Computed values

Calculations on InBiTe (#62) with a fit to the RPA's screening (on r2SCAN's bands) yield an inverse range of the screening of 1.13 Å⁻¹.
With r2SCAN, we obtain for PdNbGe (#62) a bulk modulus of 188 GPa.
With r2SCAN+rVV10, we obtain for Lu5In3 (P63/mcm) a volume of 26.4 Å³ per atom.
With r2SCAN+U, we obtain for PbFeGe3O7(OH)2·H2O (P21/m) a volume of 10.6 Å³ per atom.
With r2SCAN, we obtain for the (310) dinickel silicide surface (#139) (spin polarization neglected) a surface energy of 1.73 J/m².
Calculations on CdSr₄O₅ (#87) with r2SCAN+U, scaled to measurement yield an energy of Mn²⁺'s emission from r2SCAN+U of 2.12 eV.
With r2SCAN+U, we obtain for Co3Fe4(PO4)6 (P-1) a volume of 11.1 Å³ per atom. In the lab, it shows a volume of 11.00 Å³/atom (diffraction).
With r2SCAN, we obtain for FeScSi (#62) (spin polarization neglected) a density of 4.93 g/cm³, a cohesive energy of 4.97 eV/atom and a states at Fermi level of 1.126 per eV per atom.
Calculations on O3-lithium iron(III) oxide with r2SCAN+U yield an energy of formation of -1.92 eV per atom. When LiFeO2 (cubic, Fm-3m) is measured, the formation enthalpy is -769 kJ/mol (298 K).
Calculations on Ga₂SiI₈ (#12) with r2SCAN+rVV10 yield an energy of formation of -0.40 eV per atom.
Calculations on Hf3C2N (P-3m1) with PBEsol yield a shear modulus of 200 GPa and a Young's modulus of 478 GPa.
Calculations on MoTi₂B₂ (#127) with r2SCAN yield a volume of 11.4 Å³ per atom.
Calculations on SnZrF₆ (#148) with r2SCAN yield a net moment of 0.00 μB per atom.
Calculations on MoFe2 Laves phase (P63/mmc) with r2SCAN yield a shear modulus of 107 GPa and a Young's modulus of 273 GPa.
With r2SCAN+rVV10, we obtain for Ag₃Sb₄Te₈ (#166) a density of 6.98 g/cm³, an energy above competing phases of 10 meV/atom, a cohesive energy of 2.82 eV/atom and a states at Fermi level of 0.36 per eV per atom.
Calculations on Ga2TeSe2 (I41md) with r2SCAN+rVV10 yield a density of 4.99 g/cm³, an energy above competing phases of -10 meV/atom and a cohesive energy of 3.39 eV/atom.
Calculations on a Co interstitial defect in BiY₃O₆ (#148) with r2SCAN, against HSE06's band edges yield a defect's donor level, below the conduction-band bottom of 2.23 eV, a defect's acceptor level, above the valence-band top of 2.17 eV and a defect's deepest level, from the nearer band edge of 1.67 eV.
With the study of a defect (r2SCAN, against HSE06's band edges), we obtain for a Se interstitial defect in TiPb₃O₅ (#4) a defect's formation energy in mid-gap, under the growth that favours it of 1.94 eV and an interstitial's formation energy in mid-gap, from its element of 1.61 eV.
Calculations on AlHg₂CuTe₄ (#31) with HSE06 yield a calculated band gap of 0.96 eV.
Calculations on InNi₂SbO₆ (#146) with r2SCAN+rVV10 yield a volume of 10.9 Å³ per atom.
Calculations on CdAg₂GeTe₃Se (#1) with r2SCAN+rVV10 yield a shear modulus of 13 GPa and a Young's modulus of 36 GPa.
With HSE06, we obtain for barium thiosilicate (#11) a calculated band gap of 4.13 eV.
Calculations on anatase titanium dioxide (#141) with r2SCAN+U+rVV10 yield a shear modulus of 63 GPa and a Young's modulus of 170 GPa. In the lab, TiO2 (phase not stated) shows a shear modulus of 110 GPa (typical, dense ceramic) and a Young's modulus of 284.2 GPa (ceramic, pore-free).
Calculations on Zr32C16O12Cl (P2/m) (no spin) with r2SCAN yield a volume of 13.4 Å³ per atom.